Ga2AlP3 (space group I-4m2) / DFT-PBEsol / cell volume per atom 20.2 Å³ per atom
body-centered cubic elemental potassium / DFT-PBEsol / cell volume per atom 71.0 Å³ per atom [experiment: volume = 72.23 Å³/atom (78 K, diffraction)]
boron subphosphide (B6P) (space group R-3m), -1.2% biaxial strain in the (0001) plane / WC / cell volume per atom 8.5 Å³ per atom
rock-salt lead monoselenide (space group Fm-3m) / PET-OMAD-S (machine-learned potential) / cell volume per atom 28.4 Å³ per atom [experiment: volume = 28.71 Å³/atom (diffraction)]
SnGeSi4 (space group I-4m2) / DFT-PBEsol / cell volume per atom 22.6 Å³ per atom
carbon (C) (space group R-3m), -1.2% biaxial strain in the (0001) plane / DFT (LDA) / cell volume per atom 8.6 Å³ per atom [experiment: unstrained C (Fd-3m): volume = 5.67 Å³/atom (diffraction)]
LiRhAl2 (space group Fm-3m) / PET-OMAD-S (machine-learned potential) / cell volume per atom 13.3 Å³ per atom [experiment: volume = 13.35 Å³/atom (diffraction)]
BeH2 (space group P3121) / PET-OMAD-S (machine-learned potential) / cell volume per atom 7.3 Å³ per atom [experiment: BeH2 (Ibam): volume = 8.09 Å³/atom (diffraction)]
rock-salt silver monochloride (space group Fm-3m), started as P21/m / WC / cell volume per atom 20.5 Å³ per atom [experiment: volume = 21.33 Å³/atom (diffraction)]
zirconium (Zr) (space group Fm-3m) / DFT-PBEsol / cell volume per atom 22.3 Å³ per atom [experiment: Zr (Im-3m): volume = 23.72 Å³/atom (diffraction)]
rock-salt ScS (space group Fm-3m), at 2.5 GPa / TPSS / cell volume per atom 17.3 Å³ per atom [experiment: ScS (Fm-3m) at ambient pressure: volume = 17.23 Å³/atom (diffraction)]
GaAl2N3 (space group I-4m2) / DFT (LDA) / cell volume per atom 10.5 Å³ per atom
gamma-TiAl (space group P4/mmm), -2.4% uniaxial strain along [110] / DFT-r2SCAN / cell volume per atom 15.9 Å³ per atom
Sc2GaN3 (space group I4/mmm), -1.5% uniaxial strain along [001] / DFT-PBEsol / cell volume per atom 10.6 Å³ per atom
ScInN2 (space group R3m), at 10 GPa / r²SCAN+rVV10 / cell volume per atom 14.1 Å³ per atom
BeZnSeTe (space group P3m1) / DFT (LDA) / cell volume per atom 21.4 Å³ per atom